Calculated properties

crystal, method, mean atomic volume [Å³/atom], experiment
tetragonal lithium yttrium fluoride, r2SCAN0, 11.7, volume 11.93 Å³/atom (diffraction)